Mg2Zn3Al2 [C2/m], (010) surface, 10.2 Å film by PBEsol => calculated E_gap 0.00 eV
monoclinic beryllium zinc mercury sulfide (Be₂ZnHgS₄) [Pm] by GW (G₀W₀@PBE) => calculated E_gap 2.73 eV
mercury thallium chloride (HgTlCl), (100)-oriented slab, about 9 Å thick (on the ordered crystal's own axes), with I for the outermost Cl by PBEsol => calculated E_gap 1.02 eV
Zr2N2O [I4/mmm], (100) surface, 6.0 Å film by r2SCAN+rVV10 => calculated E_gap 2.66 eV
tetragonal Ti-Ag compound Ti₃Ag₄ [I4/mmm] by PBEsol => calculated E_gap 0.00 eV
Cu2MnSiS4 [I-42m], (100) surface, 13.2 Å film by WC => calculated E_gap 0.00 eV
Ag5F3Br2 [C2/m] by LDA => calculated E_gap 0.00 eV
Sn3S4Se2 [R3] by evGW0@r2SCAN => calculated E_gap 2.26 eV
Ba2AuO2Br [R-3m], (11-20) surface, 4.3 Å film by HSE06 => calculated E_gap 3.25 eV
WPt3 [I4/mmm] by HSE06 => calculated E_gap 0.00 eV
trigonal Cu₄Ca₂SiGe [P3̄m1], (101̄0) surface plane, 3.5 Å film by HSE06 => calculated E_gap 0.00 eV
LuZnSn2, (100) film, about 8 Å thick, with Sc for the outermost Lu by SG4 => calculated E_gap 0.00 eV
monoclinic strontium scandium oxide (Sr₂Sc₂O₅) [C2/m] by HISS => calculated E_gap 6.04 eV
AgSnBi [I4mm], (100) surface, 6.7 Å film by LDA => calculated E_gap 0.00 eV
Sc3Pd2Zn, (110) film, about 9 Å thick by HSE06 => calculated E_gap 0.00 eV
tetragonal ordered In₀.₈Ga₀.₂As [I4̄], (100) surface plane, 4.7 Å film by HISS => calculated E_gap 0.00 eV [observed: In0.8Ga0.2As (alloy, zinc blende, F-43m): band gap 0.52 eV (film, 300 K, photoluminescence)]
tetragonal Pd-Ni compound Pd₅Ni₂ [I4/mmm] by PBEsol+DMFT => calculated E_gap 0.00 eV
rhombohedral RbBS₂ [R3̄c], (112̄0) surface plane, 7.9 Å film by HISS+SOC => calculated E_gap 4.13 eV
trigonal In₂Ca₂LiNaF₁₂ [P3] by PBEsol => calculated E_gap 4.49 eV
LaZnSi [I41md], (110) surface, 6.0 Å film by r2SCAN => calculated E_gap 0.00 eV
LaRhNiGa2 [P4/nmm], (100) surface, 4.3 Å film by BEEF-vdW => calculated E_gap 0.00 eV
monoclinic AlGa₄PSb₄ [Cm] by PBEsol => calculated E_gap 0.00 eV
monoclinic Ag-Zn-Ga compound Ag₈Zn₂Ga [C2/m], (110) surface plane, 7.8 Å film by HSE06 => calculated E_gap 0.00 eV
monoclinic magnesium tin zinc oxide (MgSn₄ZnO₆) [Cm], 2D form, 1 layer by rVV10 => calculated E_gap 2.30 eV
Au-Cu compound Au₅Cu, (010)-oriented slab, about 8 Å thick ({11-20} on the underlying hexagonal axes), with Pd for the outermost Au by HSE06 => calculated E_gap 0.00 eV
monoclinic WTl₂Cl₄Br₂ [C2/m] by HSEsol (remark: doubtful: the run may have ended in a false, metastable or unconverged electronic or spin state) => calculated E_gap 0.00 eV
LaPdMnGe2 [I-4m2], (100) surface, 4.2 Å film by HSE06 => calculated E_gap 0.00 eV
tetragonal barium nickel nitride (Ba₂NiN₂) [I4/mmm], (001) surface plane, 18.9 Å film by BEEF-vdW => calculated E_gap 0.00 eV
rhombohedral magnesium bismuth telluride (MgBi₂Te₄) [R3̄m] by GAM => calculated E_gap 0.76 eV
cubic Ta-Mo-Ni-Al compound TaMoNiAl [F4̄3m], (110) surface plane, 8.7 Å film by HSE06 => calculated E_gap 0.00 eV
hexagonal hafnium tungsten nitride (HfWN₂) [P6̄] by HSE03 => calculated E_gap 0.00 eV
α-Rb2Te [Pnma], (010) surface, 8.2 Å film by HISS => calculated E_gap 2.22 eV [observed: bulk Rb2Te (phase not stated): band gap 3.3 eV]